DFT-r2SCAN gives CsPt4Cd4 [P4/mmm] an enthalpy of formation of -0.25 eV per atom. DFT-r2SCAN gives orthorhombic CsSc₈Te₁₀ [Pmm2] an enthalpy of formation of -1.42 eV per atom. DFT-r2SCAN gives monoclinic Zn₃Ga₆Ge₂SiAs₃P₉ [Cm] an enthalpy of formation of -0.40 eV per atom. r²SCAN+rVV10 gives triclinic AgVP₂Se₆ [P1] an enthalpy of formation of -0.38 eV per atom. Experimentally, PtAs2 (Pa-3) has a formation enthalpy of -175.7 kJ/mol (powder, 298 K, torsion effusion decomposition pressures). rev-vdW-DF2 predicts that cubic PtAs₂ [Pa3̄] has an enthalpy of formation of -0.50 eV per atom. DFT-HSE06 gives hexagonal BeBCN₃ [P6₃/m] an enthalpy of formation of -0.83 eV per atom. DFT-r2SCAN gives orthorhombic K₂Ag₃Au₇ [Imm2] an enthalpy of formation of -0.21 eV per atom. DFT-r2SCAN gives trigonal Na₂Tl₂V₂O₇ [P3̄] an enthalpy of formation of -2.15 eV per atom. DFT-r2SCAN gives tetragonal ScZrCu₂GeSi [I4mm] an enthalpy of formation of -0.62 eV per atom. r²SCAN+rVV10 gives monoclinic Li₂Mg(CO₃)₂·2H₂O [P2₁/c] an enthalpy of formation of -1.74 eV per atom. DFT-r2SCAN predicts that cubic LiMg₂Ni [Fm3̄m] has an enthalpy of formation of -0.07 eV per atom. r²SCAN+rVV10 predicts that orthorhombic Na₂SnGeP₂ [Pmn2₁] has an enthalpy of formation of -0.36 eV per atom. DFT-r2SCAN predicts that tetragonal CsTa₁₀Nb₄W₁₂S₄ [P4/mmm] has an enthalpy of formation of -0.38 eV per atom. r²SCAN0 gives monoclinic Cs₁₅Ca₁₆VI₁₆Br₃₂ [Cm] an enthalpy of formation of -2.16 eV per atom. DFT-HSE06 predicts that triclinic Mg₇PtMo₁₆O₅₆ [P1] has an enthalpy of formation of -2.07 eV per atom. DFT-r2SCAN gives Sr3NiCu2 [P-3m1] an enthalpy of formation of -0.05 eV per atom.